| crystal | symmetry | functional | atomic volume [Å^3/atom] | lab value |
|---|---|---|---|---|
| Sr6Mn2TiGe3O18 | Pmmm | DFT (r2SCAN) | 11.1 | - |
| K3CuO2 | P41212 | DFT (r2SCAN) | 20.5 | - |
| manganese iron germanide Mn3Fe2Ge3 | P6_3/mcm | DFT (r2SCAN) | 13.7 | - |
| VAl4 intermetallic | C2/m | DFT (r2SCAN) | 14.8 | - |
| lithium magnesium tantalum oxide Li3Mg2TaO6 | Fddd | DFT (r2SCAN) | 9.2 | - |
| Cu2AuZn3 intermetallic | Immm | DFT (r2SCAN) | 13.6 | - |
| ordered Hf0.5Zr0.5Ni | Pmma | DFT (r2SCAN) | 16.3 | - |
| W9PoO28(O2) | P-1 | r2SCAN+U | 13.3 | - |
| CoHPO3·H2O | Pmn2_1 | r2SCAN+U+rVV10 | 10.8 | CoPH3O4 (Pca21): volume = 10.02 Å³/atom (diffraction) |
| In3O4F | P-3 | optB86b-vdW | 13.2 | - |
| barium iodide BaI2 | Pnnm | hybrid DFT (HSE06) | 55.5 | BaI2 (Pnma): volume = 42.18 Å³/atom (diffraction) |
| CsBaBi2Nb3O12 | Cm | DFT (r2SCAN) | 15.2 | - |
| SeO2 | P21/c | vdW-DF-cx | 15.9 | SeO2 (P42/mbc): volume = 14.75 Å³/atom (286 K, diffraction) |
| niobium molybdenum boride Nb2MoB2 | P4/mbm | DFT (r2SCAN) | 12.2 | - |
| cesium gallium arsenide Cs3Ga13As10 | P4_2/mmc | DFT (r2SCAN) | 24.4 | - |
| Pt3InGa5 intermetallic | Imm2 | DFT (r2SCAN) | 18.2 | - |
| Co6Pt18BP3 | Pmmm | DFT (r2SCAN) | 14.4 | - |
| yttrium tungsten nitride Y2WN4 | Pnma | hybrid DFT (HSE06) | 15.3 | - |
| GeO(SeO4) | C2/c | DFT (r2SCAN) | 12.1 | - |
| magnesium nickel phosphide Mg3Ni4P4 | Immm | DFT (r2SCAN) | 13.2 | - |
| MgGa2O4 | P4122 | DFT (r2SCAN) | 10.1 | - |
| yttrium nickel boride YNi3B2 | P6/mmm | DFT (r2SCAN) | 11.0 | - |
| Y12Co5Al intermetallic | Immm | DFT (r2SCAN) | 24.7 | - |
| Li11CuZr4Nb4Te8O48 | P1 | r2SCANh | 11.0 | - |
| PbLa7GaAl7O24 | P1 | r2SCANh | 11.0 | - |
| TlCa23Zr3TaO32 | Fmm2 | r2SCAN0 | 14.5 | - |
| tantalum molybdenum antimonide TaMo2Sb | P4/nmm | DFT (r2SCAN) | 19.2 | - |
| Y2NS | R-3m | DFT (r2SCAN) | 17.7 | - |
| ZrSn2 intermetallic | Fddd | DFT (r2SCAN) | 22.8 | - |
| 2H-SnS2 | - | r2SCAN+rVV10 | 23.1 | - |
| HfRe3N6 | P63/mcm | DFT (PBEsol) | 11.2 | - |
| lithium copper iodide LiCu3I4 | Pnma | HSE06+D3 | 27.1 | - |